| compound | symmetry | system | theory | remark | result | experiment |
|---|---|---|---|---|---|---|
| Al1 Ru1 Ta1 Ti1 | P4mm | - | PET-MAD-S 1.6 (machine-learned potential) | - | lowest optical phonon at the zone centre (negative if imaginary) 110.4 cm⁻¹ | - |
| Na | Im-3m | - | AM05 | - | bulk modulus 7 GPa | bulk modulus = 6.8 GPa (experimental value quoted from Kittel's table) |
| B1 Ga1 P2 | P4̄m2 | keeping the GaBAs₂ lattice | GGA-PBEsol | without LO-TO splitting | highest zone-center phonon frequency 594 cm⁻¹ | - |
| K3NaI4 | Pm-3m | - | PET-OMAD-S (machine-learned potential) | - | shear modulus (Hill average) 6.10 GPa; Young's modulus (Hill average) 15.86 GPa; highest zone-centre vibration of the computed cell 115.4 cm⁻¹; energy of mixing from NaI and KI in the Fm-3m structure 18.29 meV/atom; Poisson's ratio (Hill average) 0.300; longitudinal speed of sound in a polycrystal 2.542 km/s | - |